When GaAs (zinc blende, F-43m) is measured, the electron mass is 0.067 m_e (literature value). Calculations on wurtzite GaAs [P6_3mc] with PBEsol+D3(BJ) yield an electron effective mass m* of 0.04 m_e. Calculations on Pt3Ge [I4/mcm] (at 9 GPa) with OFR2 (remark: doubtful: the average over energy may be far from the value at the Fermi level itself, and can even change the other way) yield a DOS within ~0.2 eV of EF of 0.241 states/eV per atom.